Calculated properties

Compound; Symmetry; System; Theory; Remark; Result; measured
Be4CsAs3; P4/mmm; -3% uniaxial strain along [001]; B3PW91; -; calculated smallest direct gap 1.729 eV; -
Rb2GeClBr5; I4mm; +2.4% biaxial strain in the (001) plane, other dimensions held; HSE; -; calculated smallest direct gap 2.288 eV; -
Ruddlesden-Popper Ba2SnO4; I4/mmm; -; DSH; -; calculated smallest direct gap 5.977 eV; -
Cd2HgZnSeTe3; Pmm2; -; HSE; -; calculated smallest direct gap 1.038 eV; -
ZrGeSi2O8; Pm; -; HSE; -; "calculated smallest direct gap 3.201 eV; hole mass (harmonic mean over directions) 1.625 m_e"; -
PbSnSSe; Pmmn; -; AM05+SOC; -; calculated smallest direct gap 0.244 eV; -
AlSiO3; P-31m; +1.5% biaxial strain in the (0001) plane, other dimensions held; QSGW; -; calculated smallest direct gap 9.082 eV; -
GaCuO2; Pna2_1; -; GGA-PBEsol; doubtful: the gap is so narrow that the bands may be crossed or inverted; calculated smallest direct gap 0.143 eV; optical gap = 1.47 eV (at an unstated temperature, by diffuse reflectance, on a powder)